Q: What does DFT (PBEsol) give for As4CaMn8Sr [P2/m, No. 10] (remark: doubtful)?
A: The volume per atom is 15.3 A^3/atom.

Q: What does rVV10 give for CFI3 [Pnma, No. 62] (at 3 GPa)?
A: The volume per atom is 26.8 A^3/atom.

Q: What does DFT (PBEsol) give for TiPt4Al3 [P4/mmm]?
A: The volume per atom is 14.6 A^3/atom.

Task: estimate the r2SCAN+D3(BJ)-ATM result for Ba3OS2 [P-3m1, No. 164] (P-3m1 order with 33% unlike pairs).
Answer: volume per atom 28.3 A^3/atom

Task: estimate the r2SCAN meta-GGA result for Al8CoCu4Rh3 [Imm2, No. 44].
Answer: volume per atom 12.9 A^3/atom

Task: estimate the r2SCAN meta-GGA result for CdCoRhTi [F-43m, No. 216].
Answer: volume per atom 14.4 A^3/atom

Task: estimate the r2SCAN meta-GGA result for NbMoC2 [P-6m2].
Answer: volume per atom 10.9 A^3/atom

Task: estimate the HSE03 result for B2 uranium arsenide.
Answer: volume per atom 22.0 A^3/atom
In experiments on UAs (Fm-3m), the volume is 23.96 Å³/atom (diffraction).

Q: What does OFR2 give for AuBi2Pd [P-3m1, No. 164] (at 2 GPa)?
A: The volume per atom is 23.2 A^3/atom.

Q: What does AM05 give for alpha-lithium nitride (-2% biaxial strain in the (0001) plane)?
A: The volume per atom is 10.6 A^3/atom.
Experimentally, unstrained Li3N (P6/mmm) has a volume of 11.36 Å³/atom (diffraction).

Task: estimate the MEAM (force field) result for Ti5Ni3 [P4/mmm] (+1.2% biaxial strain in the (001) plane).
Answer: volume per atom 14.3 A^3/atom

Task: estimate the PET-OMAD-S (machine-learned potential) result for BaCa3Mg4Sb4H4 [I4mm].
Answer: volume per atom 21.4 A^3/atom

Task: estimate the r2SCAN meta-GGA result for ClF6K [R-3m, No. 166] (+0.8% biaxial strain in the (11-20) plane).
Answer: volume per atom 15.0 A^3/atom

Q: What does MACE-MPA-0 (machine-learned potential) give for Co2YZr [P4/mmm, No. 123]?
A: The volume per atom is 17.6 A^3/atom.

Task: estimate the AM05 result for NbOF2 [P4/mmm].
Answer: volume per atom 16.0 A^3/atom

Task: estimate the WC result for S2SeSn3 [C2/c, No. 15].
Answer: volume per atom 24.5 A^3/atom